| crystal | space group | theory | average volume per atom [Å³/atom] | measured |
|---|---|---|---|---|
| TiSTe | P-6m2 | PBE+D3(BJ) | 21 | - |
| Sr2CaWO6 | Fm-3m | DFT-PBEsol | 14 | Sr2CaWO6 (P21/c): volume 13.84 Å³/atom (293 K, diffraction) |